DFT results

TiTaO<sub>4</sub> (space group I-4m2); DFT (LDA); density of states N(E) averaged over approximately E<sub>F</sub> ± 0.2 eV 0.704 states/eV per atom; spin polarization near the Fermi level 85.53 %; maximum local spin moment 0.626 Bohr magnetons
Nb<sub>2</sub>SeS (space group P-6m2); DFT-PBE; density of states N(E) averaged over approximately E<sub>F</sub> ± 0.2 eV 0.748 states/eV per atom; mean magnitude of the group velocity on the Fermi surface 4.449 10⁵ m/s
Ni<sub>2</sub>PdIn<sub>3</sub> (space group Cmmm); BLYP; density of states N(E) averaged over approximately E<sub>F</sub> ± 0.2 eV 0.507 states/eV per atom
L12 Ag<sub>3</sub>In; LAK; density of states N(E) averaged over approximately E<sub>F</sub> ± 0.2 eV 0.273 states/eV per atom; mean magnitude of the group velocity on the Fermi surface 13.32 10⁵ m/s
MnO2 (space group I41/amd); DFT (LDA) (remark: not the ground state; doubtful: the average over energy may be far from the value at the Fermi level itself, and can even change the other way); density of states N(E) averaged over approximately E<sub>F</sub> ± 0.2 eV 0.198 states/eV per atom; spin polarization near the Fermi level 98.48 %
SnZr<sub>2</sub>CGe<sub>2</sub> (space group P3m1); rev-vdW-DF2; density of states N(E) averaged over approximately E<sub>F</sub> ± 0.2 eV 0.573 states/eV per atom
SiBC (space group P-6m2); DFT (LDA); density of states N(E) averaged over approximately E<sub>F</sub> ± 0.2 eV 0.211 states/eV per atom; mean magnitude of the group velocity on the Fermi surface 12.54 10⁵ m/s
dicobalt carbide (space group Pnnm), (001)-plane biaxial strain: +3.6%; DFT-PBE; density of states N(E) averaged over approximately E<sub>F</sub> ± 0.2 eV 1.069 states/eV per atom; total energy per atom referenced to zero strain 26.98 meV/atom; average in-plane normal stress (+ tensile, − compressive) 12.13 GPa
LaCrGe<sub>3</sub> (space group P6<sub>3</sub>/mmc), (0001)-plane biaxial strain: -2%; revPBE; density of states N(E) averaged over approximately E<sub>F</sub> ± 0.2 eV 0.362 states/eV per atom; spin polarization near the Fermi level -60.86 %; maximum local spin moment 1.363 Bohr magnetons; vs lab value: unstrained LaCrGe3 (hexagonal perovskite, P63/mmc): ordered moment = 1.4 μB (for Cr, 5 K, neutron powder diffraction)
PtSTe (space group P-6m2); PBE+D3(BJ); density of states N(E) averaged over approximately E<sub>F</sub> ± 0.2 eV 0.566 states/eV per atom
D022 vanadium trialuminide; WC; density of states N(E) averaged over approximately E<sub>F</sub> ± 0.2 eV 0.249 states/eV per atom; mean magnitude of the group velocity on the Fermi surface 2.002 10⁵ m/s
BaNi<sub>2</sub>As<sub>2</sub> (space group C2/m), (001)-plane biaxial strain: -1.6%; WC; density of states N(E) averaged over approximately E<sub>F</sub> ± 0.2 eV 0.687 states/eV per atom
Zr<sub>2</sub>VCN<sub>2</sub> (space group P3m1); DFT-PBE; density of states N(E) averaged over approximately E<sub>F</sub> ± 0.2 eV 0.414 states/eV per atom; directionally averaged bare plasma frequency 4.165 eV; bare in-plane plasma frequency ω<sub>p</sub>,ab 4.392 eV; free-carrier plasma energy in the c direction 3.670 eV; ρ<sub>0λ</sub> averaged over transport directions 12.59 10⁻¹⁶ Ω m²; in-plane ρ<sub>0</sub> × λ (⊥ c) 10.99 10⁻¹⁶ Ω m²
Sr2HfRuO6 (space group P4/mmm); DFT-PBE; density of states N(E) averaged over approximately E<sub>F</sub> ± 0.2 eV 0.242 states/eV per atom; spin polarization near the Fermi level -60.43 %; maximum local spin moment 1.380 Bohr magnetons
Zr<sub>2</sub>VRu<sub>3</sub>Si<sub>3</sub> (space group Amm2); DFT (LDA); density of states N(E) averaged over approximately E<sub>F</sub> ± 0.2 eV 0.704 states/eV per atom; spin polarization near the Fermi level 4.36 %; maximum local spin moment 0.435 Bohr magnetons
RhCu (space group P-6m2); PW91; density of states N(E) averaged over approximately E<sub>F</sub> ± 0.2 eV 1.406 states/eV per atom; mean magnitude of the group velocity on the Fermi surface 2.790 10⁵ m/s; spin polarization near the Fermi level -15.65 %; maximum local spin moment 0.271 Bohr magnetons
Li<sub>2</sub>AgIn (space group Fm-3m); rVV10; density of states N(E) averaged over approximately E<sub>F</sub> ± 0.2 eV 0.324 states/eV per atom; mean magnitude of the group velocity on the Fermi surface 10.57 10⁵ m/s; isotropic shear modulus μ (Hill approximation) 17.40 GPa; Young's modulus (Voigt–Reuss–Hill average) 45.24 GPa; elastic constant C<sub>11</sub> 45.98 GPa; elastic constant C<sub>12</sub> 33.51 GPa
cobalt (space group Fd-3m); RPBE; density of states N(E) averaged over approximately E<sub>F</sub> ± 0.2 eV 1.103 states/eV per atom; spin polarization near the Fermi level -73.79 %; maximum local spin moment 1.899 Bohr magnetons; vs lab value: Co (phase not stated): ordered moment = 1.71 μB (for Co, net of 3d and 4s parts, neutron diffraction)
PtAgCuIn (space group Pmmm); DFT-PBE; density of states N(E) averaged over approximately E<sub>F</sub> ± 0.2 eV 0.390 states/eV per atom; mean magnitude of the group velocity on the Fermi surface 7.194 10⁵ m/s
GaInSb<sub>2</sub> (space group Cm); DFT-r2SCAN; density of states N(E) averaged over approximately E<sub>F</sub> ± 0.2 eV 0.412 states/eV per atom
ω-titanium, pressurized to 12 GPa; vdW-DF; density of states N(E) averaged over approximately E<sub>F</sub> ± 0.2 eV 0.964 states/eV per atom
In<sub>4</sub>NAs<sub>3</sub> (space group Amm2); DFT (LDA); density of states N(E) averaged over approximately E<sub>F</sub> ± 0.2 eV 0.165 states/eV per atom
FeCoNi<sub>2</sub>B<sub>4</sub> (space group Pmm2), +4.5% shear, axes [100] and [010]; DFT-PBEsol; density of states N(E) averaged over approximately E<sub>F</sub> ± 0.2 eV 0.479 states/eV per atom; spin polarization near the Fermi level -0.05 %; maximum local spin moment 1.123 Bohr magnetons
MnFeAl<sub>2</sub> (space group P4/mmm); DFT-PBE; density of states N(E) averaged over approximately E<sub>F</sub> ± 0.2 eV 0.925 states/eV per atom; mean magnitude of the group velocity on the Fermi surface 2.438 10⁵ m/s; spin polarization near the Fermi level -74.99 %; maximum local spin moment 2.111 Bohr magnetons